{"compound": "MnFeO2(OH)2", "space_group": "#9", "method": "r²SCAN+U", "maximum local moment m_max [μ_B]": 3.92, "spontaneous magnetization [T]": 0.00, "E(lowest non-FM order) − E(FM) [meV per magnetic atom]": -98}
{"compound": "hexagonal CsNiF3", "space_group": "#194", "method": "DFT (r2SCAN)", "remark": "the magnetic order is undecided", "maximum local moment m_max [μ_B]": 1.70, "spontaneous magnetization [T]": 0.27, "E(lowest non-FM order) − E(FM) [meV per magnetic atom]": 0.0, "lab value": "ordered moment = 2.26 μB (for Ni, neutron diffraction); CsNiF3 (phase not stated): saturation moment per atom = 0.12 μB (4.2 K, not the form ordering near 2.7 K)"}
{"compound": "Fe(OH)3·H2O", "space_group": "#9", "method": "r²SCAN+U+rVV10", "ΔE_f [eV/atom]": -1.20}
{"compound": "CsSmCdSe3", "space_group": "#63", "method": "DFT (r2SCAN)", "density ρ [g/cc]": 5.31, "energy relative to the most stable decomposition products [meV atom⁻¹]": -11, "lab value": "density = 5.529 g/cm³ (orthorhombic, 153 K, calculated from X-ray cell)"}
{"compound": "Ba2YbBiO6", "space_group": "#148", "method": "DFT (r2SCAN)", "ΔE_f [eV/atom]": -2.57}
{"compound": "TaIrSb", "space_group": "#62", "method": "DFT (PBE)", "ΔE_f [eV/atom]": 0.01}
{"compound": "Gd2S3-type Sc2O3", "method": "hybrid DFT (HSE06)", "calculated bandgap energy [eV]": 4.04, "lab value": "Sc2O3 (Ia-3): band gap = 6.0 eV (approximate)"}
{"compound": "BePt(CN)2", "space_group": "R3m", "system": "compare: mixture", "method": "DFT (LDA)", "LDA equilibrium volume [Å^3/atom]": 10.06, "LDA formation energy [eV/atom]": -0.114}